Formula & Symmetry & Theory & Volume [Å^3/atom] & lab value \\
\hline
orthorhombic ordered Hf$_{0.25}$Ti$_{0.75}$N & Cmmm, no. 65 & MACE-MPA-0 (machine-learned potential) & 10.2 & - \\
trigonal Ga$_{3}$Pt$_{2}$ & P$\bar{3}$m1, no. 164 & r2SCAN & 16.4 & volume = 15.95 Å³/atom (diffraction) \\
Li4Br3Cl & Pm-3m & PBEsol & 19.0 & - \\
tetragonal GaIn$_{2}$P$_{3}$ & I$\bar{4}$m2, no. 119 & PBEsol & 23.5 & - \\